Simulation summary

Calculations on PbAs2Te4 [P2_1/m] with r2SCAN+rVV10 yield a calculated band gap of 0.6 eV. Calculations on trifluorosulfonium tetrafluoroborate [P23] with HSE06+D3 yield a calculated band gap of 7.7 eV. With G0W0 with spin-orbit coupling, we obtain for Sr2OCl2 [Ibam] a calculated band gap of 5.8 eV. With r2SCAN, we obtain for Ho3Tm [P-6m2] (remark: 4f levels left out) a calculated band gap of 0.0 eV. Calculations on TlPbTa3TeO10F2 [P212121] with HSE06 yield a calculated band gap of 4.7 eV. With r2SCAN+rVV10, we obtain for HgSn2As2 [R-3m] a calculated band gap of 0.0 eV. Calculations on FeBeGe [I4mm] with r2SCAN yield a calculated band gap of 0.5 eV. With HSE06, we obtain for InSbS [Pbam] a calculated band gap of 1.3 eV. With GW (G0W0 from r2SCAN), we obtain for LiAlC [F-43m] a calculated band gap of 1.9 eV. With r2SCAN+rVV10, we obtain for thionyl fluoride [Cm] a calculated band gap of 5.4 eV. Calculations on ZnGaSnAs3 [C222_1] with HSE06 yield a calculated band gap of 0.9 eV. With r2SCAN, we obtain for AgGeSbO5 [Pna2_1] a calculated band gap of 1.6 eV. With HSE06, we obtain for Sn(NH3)Br2 [Cm] a calculated band gap of 3.3 eV. Calculations on Be4GeTe5 [P3m1] with HSE06 yield a calculated band gap of 1.4 eV. With HSE06, we obtain for KAgZnTe2 [Pnma] a calculated band gap of 1.4 eV. With HSE06, we obtain for lead bismuth oxyiodide [Cmcm] a calculated band gap of 2.9 eV. In experiments on PbBiO2I (alloy, I4/mmm), the band gap is 2.39 eV (optical absorption edge). Calculations on WMoN4 [P-6m2] with G0W0 with spin-orbit coupling yield a calculated band gap of 1.3 eV. Calculations on TiV2O7 [P-1] with r2SCAN+U yield a calculated band gap of 2.7 eV. With HSE06, we obtain for Zn3Sn4O7 [Cmc2_1] a calculated band gap of 3.0 eV. Calculations on Fe2Ga3N5 [Cmc21] with HSE06 yield a calculated band gap of 3.4 eV. Calculations on Bi6TeO12 [R-3] with HSE06 yield a calculated band gap of 3.6 eV. Calculations on KNbWO6 [Ima2] with r2SCAN+U yield a calculated band gap of 3.8 eV. Calculations on K2CdSnTeSeS2 [P1] with r2SCANh yield a calculated band gap of 2.9 eV. With HSE06, we obtain for HgZnI4 [I4_1cd] a calculated band gap of 2.7 eV. Calculations on Ni3Mo5Si6N12F12 [Pm] with HSE06 yield a calculated band gap of 1.9 eV. Calculations on nickel dioxide [Pnnm] with r2SCAN+U+rVV10 yield a calculated band gap of 0.0 eV. With HSE06, we obtain for CaMgMn2O4 [Cmmm] a calculated band gap of 3.7 eV. With r2SCAN+rVV10, we obtain for InNbO2F2 [Pca2_1] a calculated band gap of 2.5 eV. With r2SCAN, we obtain for RaHg [Cmcm] a calculated band gap of 0.0 eV. Calculations on Li3Ag5Si4P8 [P2] with DD-r2SCANH with spin-orbit coupling yield a calculated band gap of 1.1 eV. With HSE06, we obtain for chalcopyrite CuBTe2 a calculated band gap of 1.8 eV. Calculations on In4AsSe3 [Pm-3m] with r2SCAN yield a calculated band gap of 0.0 eV.